Pb2SSe in P4mm | r²SCAN (remark: doubtful: it includes the strain energy of another functional's geometry) | relative energy vs. the P4/nmm polymorph: 3.09 meV atom⁻¹
HfCl₄ in P2/c | PBE+D3(BJ) (remark: doubtful) | orientationally averaged effective hole mass (harmonic average): 1.753 m0
Cd2Mn2SeTe3 in Cm | SevenNet-0+D3(BJ) (machine-learned potential) | mean atomic volume: 31 Å³ per atom
Sr2TiMnO6 in P4/mmm | PET-OMat-S (machine-learned potential) (remark: not the ground state) | lowest ω_opt(Γ) (< 0 if imaginary): -33.62 cm^-1
NbTiO₄ in I4̄m2 | r²SCAN | calculated VBM–CBM gap: 0.0 eV
HfZrNbS₆ in P3m1 | PBE+D3(BJ) | unit-cell parameter a: 3.520 Å | cell length c: 17.17 Å | crystal density: 5.002 g/cm3 | average distance from each atom to its closest neighbor: 2.520 Å
Na2H2SbCl in Pm, at 2 GPa | HSE06@PBE | calculated VBM–CBM gap: 1.0 eV
Sn in Pm-3m, at 1 GPa | PET-OMAD-S (machine-learned potential) | compression modulus: 50 GPa [observed: Sn (I41/amd) at ambient pressure: bulk modulus = 52 GPa (polycrystal, annealed, commercial purity)]
ordered Hf₀.₂₅Zr₀.₇₅O₂ in P1, under uniaxial strain of +3% in the [001] direction | PBEsol | calculated VBM–CBM gap: 3.8 eV
ordered Mg₀.₈Zn₀.₂O in I4/mmm | PBE | unit-cell parameter a: 3.018 Å | cell length c: 21.32 Å | crystal density: 4.149 g/cm3 | average distance from each atom to its closest neighbor: 2.122 Å
AgF₂, atomically thin sheet | PBEsol | b-axis lattice constant: 5.907 Å | average distance from each atom to its closest neighbor: 2.073 Å | distance between the outermost atomic planes: 1.807 Å
Ca₃PF₃ in Pm3̄m | PBEsol | calculated VBM–CBM gap: 2.2 eV
rock-salt ScN in Fm-3m | PW91 | mean atomic volume: 11 Å³ per atom [observed: volume = 11.46 Å³/atom (diffraction)]
NbMo3S4Se4 in P3m1 | PBE+D3(BJ) | density of states within about 0.4 eV of the Fermi energy: 0.207 states/eV per atom
Cu₂SnP₂Cl₂ in Fmm2 | PBE | crystal density: 3.944 g/cm3 | average distance from each atom to its closest neighbor: 2.346 Å | unit-cell parameter a: 6.521 Å | b-axis lattice constant: 7.503 Å | cell length c: 13.04 Å | mean distance between the tin site and the 4 closest atoms: 2.768 Å
Sn₃N₄ in I4̄3d | GLLB-SC (remark: doubtful) | orientationally averaged effective hole mass (harmonic average): 0.988 m0
Ga₅AlP₆ in Cm, biaxial ε∥ = +3%, (001) plane | r²SCAN | calculated direct gap Eg,dir: 1.474 eV
ordered Ge₁.₅Si₁.₅N₄ in Pm, biaxial ε∥ = +2.25%, (001) plane | MACE-MPA-0+D3(BJ) (machine-learned potential) | mean atomic volume: 12 Å³ per atom
ordered Ge₀.₅Si₀.₅O₂ in C2, biaxial ε∥ = +1.6%, (001) plane | MACE-MPA-0 (machine-learned potential) | total energy per atom referenced to zero strain: 1.728 meV atom⁻¹ | average in-plane stress (tensile positive): 1.029 GPa
NbW3AlN5 in P3m1 | MACE-MPA-0 (machine-learned potential) | elastic modulus C11: 579.6 GPa | elastic modulus C12: 288.1 GPa | elastic modulus C13: 178.5 GPa | elastic modulus C33: 712.8 GPa | elastic modulus C44: -684.6 GPa
Hf2Zr2CN2 in R3m, +1.5% biaxial strain in the (0001) plane | PBE | calculated VBM–CBM gap: 0.0 eV
TaN in P6₃/mmc | PBEsol | crystal density: 15.47 g/cm3 | average distance from each atom to its closest neighbor: 2.198 Å | unit-cell parameter a: 2.945 Å | cell length c: 5.573 Å | mean distance between the tantalum site and the 6 closest atoms: 2.198 Å [observed: a = 3.048, c = 4.918 Å (diffraction); TaN (hexagonal, P-62m): density = 14.1 g/cm³ (directly measured, not X-ray density)]
Li2MgMnPd4 in R-3m, -2.4% biaxial strain in the (0001) plane | PBEsol | density of states within about 0.2 eV of the Fermi energy: 0.247 states/eV per atom | electron spin polarization in an energy window around EF: -3.10 % | maximum atom-resolved spin moment: 3.778 μ_B | total energy per atom referenced to zero strain: 12.00 meV atom⁻¹ | average in-plane stress (tensile positive): -5.702 GPa
Sb₂STe₂ in R3m | PET-MAD-S 1.6+D3(BJ) (machine-learned potential) | lowest ω_opt(Γ) (< 0 if imaginary): 53.97 cm^-1
Mo₂CuNiAl₈ in P4/mmm, biaxial ε∥ = -3.6%, (100) plane | PBE | density of states within about 0.4 eV of the Fermi energy: 0.212 states/eV per atom
ordered K₀.₅Li₀.₅BiO₃ in R32, under uniaxial strain of -2% in the [11̄00] direction | HSE06@PBE | calculated direct gap Eg,dir: 0.879 eV
Na₂H₄NiSe₂O₁₀ in P1̄, biaxial ε∥ = -1%, (100) plane | PBE | unit-cell parameter a: 5.613 Å | b-axis lattice constant: 5.948 Å | cell length c: 7.252 Å | crystal density: 3.372 g/cm3 | average distance from each atom to its closest neighbor: 1.554 Å | shortest Se–neighbor distance in the first coordination shell: 1.651 Å [observed: Na2H4NiSe2O10 (P-1): a = 5.912, b = 7.182, c = 5.511 Å (structure determination, on the paper's own axes)]
In₅Al₂N₅Sb₂ in R3m | PET-OMat-S (machine-learned potential) | formation energy: -0.1 eV/atom
Fe₂Co₃Pd₃ in P4mm, cell parameters taken from Fe₂Co₃Ni₃ | PBEsol | magnetization M: 1.4 μB per atom
MgZn₂Te₃ in Cm, uniaxial strain ∥ [100]: +3%, transverse dimensions constant | rev-vdW-DF2 | calculated VBM–CBM gap: 1.1 eV
ordered InP₀.₅As₀.₅ in P4̄m2 | optB88-vdW | lowest ω_opt(Γ) (< 0 if imaginary): 53.38 cm^-1
MgInB₂C₂ in Pmm2 | PBE | density of states within about 0.2 eV of the Fermi energy: 0.178 states/eV per atom